DFT results

Task: estimate the Boltzmann equation in the hybrid HSE06 result for NiMn(BO3)2 in R-3 (temperature: 300) (remark: without scattering by spins).
Answer: mean lattice thermal conductivity at 300 K by the Boltzmann equation in HSE06 22.05 W/(m K), lattice thermal conductivity in its worst direction at 300 K by the Boltzmann equation in HSE06 17.26 W/(m K) and ratio of the best direction's lattice thermal conductivity to the worst's at 300 K by the Boltzmann equation in HSE06 1.42

Task: estimate the r2SCAN meta-GGA result for the (011) facet of Sr₂Al₃ in #43.
Answer: surface energy 0.73 J/m²

Q: What does Boltzmann equation in r2SCAN+U give for Ni₅O₈ in #166 (remark: without scattering by spins)?
A: The ratio of the lattice thermal conductivity in r2SCAN+U at 300 K in the best direction to that in the worst is 3, the lattice thermal conductivity in r2SCAN+U at 300 K in the worst direction is 12.83 W/(m K) and the mean lattice thermal conductivity at 300 K by the Boltzmann equation in r2SCAN+U is 30.02 W/(m K).

Q: What does HSE06 hybrid DFT give for tungsten sulfoselenide in #187?
A: The computed least direct gap is 1.26 eV.
As measured, WSeS (alloy, P63/mmc) has an optical gap of 1.77 eV (1 layer, micro-photoluminescence peak).

Task: estimate the r2SCAN meta-GGA result for CoGe in Pnma.
Answer: volume 13.1 Å³ per atom

Task: estimate the HSE06 hybrid DFT result for Mg₂Sc₃AlS₈ in #166 (temperature: 300).
Answer: lattice thermal conductivity along c at 300 K by the Boltzmann equation in HSE06 8.84 W/(m K)

Task: estimate the HSE06 hybrid DFT result for Be2BPN4 in I-42m.
Answer: volume 7.1 Å³ per atom

Q: What does r2SCAN+rVV10 give for NaCl-type lanthanum phosphide?
A: The bulk modulus is 78 GPa.
When it is measured, the bulk modulus is 67 GPa.

Q: What does phonons at Γ and the response to a field (r2SCAN+rVV10) give for Sn3S4 in C2/m?
A: The static permittivity, as AMSET was given it is 36.7 and the polar phonon's effective energy is 23 meV.

Q: What does r2SCAN meta-GGA give for MgNi₃O₆ in #12?
A: The density is 4.86 g/cm³, the cohesive energy is 4.66 eV/atom and the states at Fermi level is 0.414 per eV per atom.

Task: estimate the r2SCAN+U result for Ni₂TaBO₆ in #62.
Answer: volume 9.8 Å³ per atom

Task: estimate the r2SCAN meta-GGA result for Al₄W₃Re₂O₂₁ in #7.
Answer: formation energy -2.43 eV per atom

Task: estimate the an optimally tuned hybrid (PBE-based) result for copper magnesium tin sulfide in #121.
Answer: tuned share of exact exchange at short range 24.4 % and spread of the Wannier function that it's tuned on 3.64 Å²

Task: estimate the r2SCAN+rVV10 result for MgH₂Te₂ in #164.
Answer: computed Kane energy of the transition across the least direct gap 0.00 eV

Q: What does r2SCAN meta-GGA give for Mg₂NbB₆ in #191?
A: The logarithmic mean energy of the phonons that couple in r2SCAN is 49.4 meV, the London penetration depth without defects in r2SCAN is 45 nm, the coherence length without defects in r2SCAN is 296 nm, the spread of the superconducting gap over the Fermi surface in r2SCAN is 459 % and the product of λ and the phonons' mean square energy in r2SCAN is 1702 meV².

Task: estimate the HSE06 hybrid DFT result for galenobismutite (PbBi₂S₄).
Answer: magnetic moment 0.00 μB per atom

Q: What does r2SCAN meta-GGA give for Sc₆TeO₁₂ in #148?
A: The density is 4.54 g/cm³, the energy above competing phases is -23 meV/atom and the cohesive energy is 6.51 eV/atom.

Q: What does r2SCAN meta-GGA give for wurtzite-derived magnesium germanium nitride?
A: The density is 4.42 g/cm³, the energy above competing phases is -255 meV/atom and the cohesive energy is 4.53 eV/atom.
As measured, it has a density of 4.41 g/cm³ (X-ray density, X-ray powder diffraction).

Q: What does r2SCAN meta-GGA give for copper(II) selenide in #216?
A: The spin polarisation of the current, negative for the minority spin is 0.00 %, the lowest plasma frequency of any direction is 5.82 eV, the highest plasma frequency of any direction is 5.82 eV, the resistivity times mean free path is 8.6 10⁻¹⁶ Ω m², the resistivity times mean free path, along the best axis is 8.6 10⁻¹⁶ Ω m² and the resistivity times mean free path, along the worst axis is 8.6 10⁻¹⁶ Ω m².

Task: estimate the r2SCAN meta-GGA result for LiC₆ in #65.
Answer: shear modulus 129 GPa and Young's modulus 308 GPa

Q: What does Meep, on r2SCAN+rVV10 give for hexagonal vanadium diboride?
A: The wire-grid extinction ratio at 248 nm is 28.8 dB and the wire-grid transmittance at 248 nm is 44 %.

Task: estimate the HSE06 hybrid DFT result for ZnBe₂N₂ in #164 (nonmagnetic calculation).
Answer: computed band gap 4.67 eV

Q: What does r2SCAN meta-GGA give for CaY₄Ni₂Bi in #140?
A: The shear modulus is 23 GPa and the Young's modulus is 61 GPa.

Task: estimate the r2SCAN+U result for TbCuO3 in Pnma.
Answer: shear modulus 85 GPa and Young's modulus 221 GPa

Task: estimate the r2SCAN meta-GGA result for CdZnGa₃As₃S₂ in #8.
Answer: density 4.98 g/cm³, energy above competing phases 25 meV/atom and cohesive energy 3.16 eV/atom

Q: What does r2SCAN meta-GGA give for PbThMo10Re2Se6S10 in P-1?
A: The lattice thermal conductivity in its best direction at 300 K by the Boltzmann equation in r2SCAN is 1.64 W/(m K).

Q: What does r2SCAN meta-GGA give for Sr4Dy2NiAl2O11 in C2/m (no spin)?
A: The formation energy is -3.17 eV per atom.

Q: What does Boltzmann equation in r2SCAN+U give for Sr₄Mn₃O₁₀ in #64 (temperature: 300)?
A: The mean width of the phonons, as a share of their frequency, in r2SCAN+U at 300 K is 3.4 % and the share of the lattice thermal conductivity that is tunnelling between modes at 300 K by the Boltzmann equation in r2SCAN+U is 28.59 %.

Task: estimate the strained cells' levels (r2SCAN, without spin-orbit coupling) result for Te5S in C2 (temperature: 300, bands: hse06, carriers: holes, doping: 19).
Answer: holes' deformation potential 2.8 eV

Task: estimate the r2SCAN+rVV10 result for Cs₄Te₃S₃ in #4.
Answer: computed least direct gap 1.18 eV

Q: What does phonons alone in PBEsol, at 300 K give for ScPtZn in #63?
A: The mean free path of electrons at 300 K is 9.8 nm.

Q: What does r2SCAN meta-GGA give for La₂LuTh₄N₇ in #1?
A: The contrast of the reflectance between polarisations at 633 nm is 13 points and the redness a* less yellowness b* is 47.